Formula	Symmetry	Case	Method	Result	observed
dysprosium niobium oxide (DyNbO4)	C2/c	-	DFT-PBEsol	cell length a 7.002 angstrom; b-axis lattice constant 10.92 angstrom; c 5.058 angstrom; density 7.284 g/cc; average nearest-neighbour interatomic distance 1.954 angstrom; angle β between the conventional lattice vectors a and c 131.2 °	b = 11 Å (diffraction, on the paper's own axes)
CuBS2	I-42d	Mn substituting for Cu, 1 in 8	DFT-r2SCAN	cell length a 5.012 angstrom; c 9.020 angstrom; doped-site bond distance d_avg, averaged over the 4 nearest neighbours 2.302 angstrom; ΔV/V (per-atom volumes) 0.633 %	-
potassium silver fluoride (KAgF4)	I4/mcm	Au substitutional on Ag, 1 out of 4	DFT-HSE06	cell length a 6.028 angstrom; c 11.56 angstrom; doped-site bond distance d_avg, averaged over the 4 nearest neighbours 1.921 angstrom; ΔV/V (per-atom volumes) 0.897 %	-
Hg2ZnSTe2	Cm	Cl substitutional on Te (site 2 of 4), 1 out of 12	DFT-r2SCAN	cell length a 14.69 angstrom; b-axis lattice constant 4.366 angstrom; c 12.43 angstrom; doped-site bond distance d_avg, averaged over the 4 nearest neighbours 2.979 angstrom; ΔV/V (per-atom volumes) -0.071 %	-
Sr-Ag-Ga compound SrAg3Ga2	P6/mmm	Sn substitutional on Ga, 1 out of 12	DFT-r2SCAN	cell length a 5.806 angstrom; c 4.341 angstrom; doped-site bond distance d_avg, averaged over the 6 nearest neighbours 2.834 angstrom; ΔV/V (per-atom volumes) 1.276 %	-
Zr-Sn compound Zr3Sn	Pm-3m	As substitutional on Sn, 1 out of 8	DFT-r2SCAN	cell length a 4.449 angstrom; doped-site bond distance d_avg, averaged over the 12 nearest neighbours 3.056 angstrom; ΔV/V (per-atom volumes) -1.305 %	-
V2W3CN4	Amm2	-	DFT-r2SCAN	cell length a 2.773 angstrom; b-axis lattice constant 2.839 angstrom; c 24.42 angstrom	-
Co-Ag-Cu compound CoAgCu	C2/m	-	DFT-PBEsol	cell length a 8.594 angstrom; b-axis lattice constant 2.659 angstrom; c 7.361 angstrom	-